Formula & Symmetry & Case & observed & Theory & Remark & Result \\
\hline
Pb$_{7}$S$_{4}$Se$_{3}$ & R$\bar{3}$m & -1% strain applied along the [11$\bar{2}$0] axis & - & PBEsol & - & volume per atom 27 A^3/atom \\
ZrTiCo$_{2}$P$_{2}$ & P$\bar{4}$m2 & - & - & r2SCAN+rVV10 & doubtful & electron band mass 1.79 m_e \\
TaCoTi & P3m1 & - & - & MACE-MPA-0 (machine-learned potential) & - & elastic stiffness c44 52.82 GPa; Poisson's ratio (Hill) 0.404; longitudinal wave speed c$_{L}$ in a polycrystal 4.203 km s⁻¹; transverse acoustic velocity v$_{T}$ in polycrystalline form 1.686 km s⁻¹; Θ$_{D}$ (elastic) 232.0 K \\
TiAl & P$\bar{6}$m2 & - & TiAl (P4/mmm): density = 3.8 g/cm³ (given as specific gravity) & PBE & - & cell length a 2.880 Å; c 4.647 Å; ρ$_{calc}$ 3.722 g/cm³; nearest-neighbor distance averaged over all atoms 2.857 Å; smallest separation between any aluminum atom and another atom 2.857 Å \\
Cu$_{2}$GaAlO$_{4}$ & P$\bar{3}$m1 & keeping the Cu$_{2}$InAlO$_{4}$ lattice & - & SevenNet-0 (machine-learned potential) & - & elastic stiffness c44 33.83 GPa; Poisson's ratio (Hill) 0.310; longitudinal wave speed c$_{L}$ in a polycrystal 5.796 km s⁻¹; transverse acoustic velocity v$_{T}$ in polycrystalline form 3.044 km s⁻¹; Θ$_{D}$ (elastic) 440.8 K \\
ordered Ge$_{0.5}$Sn$_{0.5}$O & P2$_{1}$/m & P = 9 GPa & - & PBE+D3(BJ) & - & electronic density of states near the Fermi level (within about 0.2 eV) 0.064 states/eV per atom \\
PbAl2TiO6 & P4/mmm & - & - & TPSS & doubtful & electron band mass 1.13 m_e \\
Mg$_{2}$MnAs$_{2}$O$_{8}$ & P2$_{1}$/c & - & - & PBE+U & - & cell length a 5.384 Å; lattice parameter b 8.673 Å; c 9.260 Å; β angle of the conventional unit cell 119.9 ° \\
ordered Ti$_{0.5}$Zr$_{0.5}$N & P$\bar{6}$m2 & - & - & LAK & - & heat of formation -1.7 eV per atom \\
ScGe$_{2}$SbTe$_{5}$ & P3m1 & - & - & HSE06 & - & calculated E$_{g}$ 0.6 eV \\
fluorite CdF2 & Fm-3m & -1.2% biaxial strain in the (001) plane & unstrained CdF2 (Fm-3m): static permittivity = 8.33 (300 K, 100 kHz to 10 MHz) & PBEsol & - & static ε$_{r}$ 8 \\
Ba$_{2}$TiSnO$_{6}$ & P4/mmm & +3% strain applied along the [110] axis & - & rigid-ion Morse (force field) & - & volume per atom 14 A^3/atom \\
In$_{2}$Al$_{2}$S$_{3}$Se & Pm & +1.5% isotropic strain within the (010) plane & - & LDA & - & electron band mass 0.34 m_e \\
BaAu$_{4}$P$_{2}$ & R$\bar{3}$m & - & - & r2SCAN & - & electronic density of states near the Fermi level (within about 0.2 eV) 0.193 states/eV per atom \\
WGe2SiO8 & Cmm2 & - & - & LDA & - & electronic density of states near the Fermi level (within about 0.4 eV) 0.242 states/eV per atom; Voigt–Reuss–Hill shear modulus 139.9 GPa; Hill Young's modulus E$_{H}$ 345.3 GPa \\
CdPbS$_{2}$ & P4/mmm & P = 2 GPa & - & PBE & - & cell length a 4.042 Å; c 5.703 Å; ρ$_{calc}$ 6.839 g/cm³; nearest-neighbor distance averaged over all atoms 2.852 Å; minimum first-shell coordination distance d$_{min}$ of S 2.852 Å; longest S bond length in the first coordination shell 2.858 Å \\
Ca$_{2}$OTe & R$\bar{3}$m & - & - & SevenNet-0 (machine-learned potential) & - & volume per atom 23 A^3/atom \\
Cs$_{4}$As$_{3}$Cl$_{3}$ & Cm & - & - & PBEsol & - & ρ$_{calc}$ 3.553 g/cm³; nearest-neighbor distance averaged over all atoms 3.024 Å; cell length a 10.25 Å; lattice parameter b 8.827 Å; c 9.439 Å; β angle of the conventional unit cell 109.3 ° \\
Ga$_{8}$P$_{3}$As$_{2}$Sb$_{3}$ & Pm & +1.2% isotropic strain within the (100) plane & - & SevenNet-0 (machine-learned potential) & - & volume per atom 25 A^3/atom \\
ordered Sc$_{0.875}$Ga$_{0.125}$N & Cmmm & - & - & LDA & - & ρ$_{calc}$ 4.803 g/cm³; nearest-neighbor distance averaged over all atoms 2.192 Å; cell length a 6.217 Å; lattice parameter b 17.69 Å; c 3.122 Å; average of the 6 shortest interatomic distances from the Ga site 2.186 Å \\
kappa-carbide Co$_{3}$AlC & - & - & - & SevenNet-l3i5 (machine-learned potential) & without LO-TO splitting & highest optical phonon frequency at Γ 552 cm-1 \\
Cr2Cl3I3 & Amm2 & - & - & PBE & doubtful: it includes the strain energy of another functional's geometry & heat of formation -0.9 eV per atom \\
TiO$_{2}$ & P3$_{2}$21 & - & TiO2 (P42/mnm): volume = 10.41 Å³/atom (diffraction) & GFN1-xTB (tight binding) & - & volume per atom 17 A^3/atom \\
ordered NbAs$_{0.25}$P$_{0.75}$ & Pmm2 & - & - & PBEsol & - & heat of formation -1.0 eV per atom \\